DFT results

DFT (PBEsol) predicts that A15 Nb<sub>3</sub>Ga has a volume per atom of 17 Å3/atom. Experimentally, Nb3Ga (Pm-3n) has a volume of 17.21 Å³/atom (diffraction).